Calculated properties

crystal, symmetry, case, expt., functional, remark, result
Hf4PtSe6Te4, "P3m1, trigonal", -, -, r2SCAN+rVV10, -, a-axis lattice constant 3.837 Å; c 31.56 Å; calculated density 7.814 g/cc; mean distance to the closest neighbouring atom 2.695 Å
C6H4BrNO, "P2_1/c, monoclinic", under an applied pressure of 2 GPa, "C6H4BrNO (P21/c): a = 15.06 Å (290 K, X-ray diffraction, on the paper's own axes)", HSE06+D3, -, a-axis lattice constant 14.77 Å; b lattice parameter 6.026 Å; c 6.379 Å; calculated density 2.197 g/cc; mean distance to the closest neighbouring atom 1.211 Å; shortest bond length from N to its first coordination sphere 1.305 Å
Sc9Pd11, "I4/m, tetragonal", under an applied pressure of 4 GPa, -, r2SCAN, -, a-axis lattice constant 10.10 Å; c 6.679 Å; calculated density 7.680 g/cc; mean distance to the closest neighbouring atom 2.737 Å; avg. 1NN shell distance (Sc site) 2.822 Å
Mn2Fe5Ni3, P2/m, -, -, PBEsol, doubtful, a-axis lattice constant 4.288 Å; b lattice parameter 2.452 Å; c 10.17 Å; calculated density 8.885 g/cc; mean distance to the closest neighbouring atom 2.434 Å; interaxial angle β in the conventional cell 98.86 °
hexagonal La2O2S, -, -, "a = 4.062, c = 6.943 Å (hexagonal), density = 5.81 g/cm³ (hexagonal)", r2SCAN, -, a-axis lattice constant 4.054 Å; c 6.955 Å; calculated density 5.734 g/cc; mean distance to the closest neighbouring atom 2.541 Å; shortest bond length from O to its first coordination sphere 2.415 Å; longest O–neighbour distance in the first coordination sphere 2.426 Å
Nb6CuAsP, "P-6, hexagonal", under biaxial strain of +2.4% in the (0001) plane, -, r2SCAN, -, a-axis lattice constant 7.166 Å; c 3.414 Å; calculated density 7.948 g/cc; mean distance to the closest neighbouring atom 2.573 Å; shortest bond length from Cu to its first coordination sphere 2.542 Å; longest Cu–neighbour distance in the first coordination sphere 2.542 Å
La2Zr2O7, "Fd-3m, cubic", -, "a = 10.868 Å (pyrochlore, powder, XRD Rietveld refinement), density = 6.0941 g/cm³ (pyrochlore, ceramic, theoretical density from XRD cell, X-ray lattice parameter)", HSE06, -, a-axis lattice constant 10.78 Å; calculated density 6.064 g/cc; mean distance to the closest neighbouring atom 2.163 Å; shortest bond length from Zr to its first coordination sphere 2.099 Å; longest Zr–neighbour distance in the first coordination sphere 2.099 Å
FeCoPdNi, P2/m, -0.5% biaxial strain in the (001) plane, -, PBEsol, -, a-axis lattice constant 4.324 Å; b lattice parameter 2.598 Å; c 4.415 Å; calculated density 9.836 g/cc; mean distance to the closest neighbouring atom 2.522 Å; shortest bond length from Ni to its first coordination sphere 2.522 Å
Ti2ZrMoS8, "P2/m, monoclinic", -2.25% strain applied along the [100] axis, -, rVV10, -, a-axis lattice constant 5.894 Å; b lattice parameter 3.477 Å; c 11.62 Å; calculated density 3.759 g/cc; mean distance to the closest neighbouring atom 2.457 Å; shortest bond length from S to its first coordination sphere 2.437 Å
Ti3IrCo2, "P-3m1, trigonal", +2% strain applied along the [1-100] axis, -, PBEsol, -, a-axis lattice constant 4.292 Å; c 10.31 Å; calculated density 9.290 g/cc; mean distance to the closest neighbouring atom 2.534 Å; shortest bond length from Ir to its first coordination sphere 2.597 Å; longest Ir–neighbour distance in the first coordination sphere 3.053 Å
In4Ga2Se5S, "P3m1, trigonal", +2.4% strain applied along the [1-100] axis, -, HSE06+D3, -, a-axis lattice constant 3.967 Å; c 25.11 Å; calculated density 5.046 g/cc; mean distance to the closest neighbouring atom 2.565 Å; shortest bond length from S to its first coordination sphere 2.526 Å; longest S–neighbour distance in the first coordination sphere 2.539 Å
C5H5NTe3, "P-1, triclinic", under an applied pressure of 4.5 GPa, -, rVV10, -, a-axis lattice constant 4.092 Å; b lattice parameter 6.822 Å; c 13.06 Å; calculated density 4.366 g/cc; mean distance to the closest neighbouring atom 1.417 Å; shortest bond length from N to its first coordination sphere 1.385 Å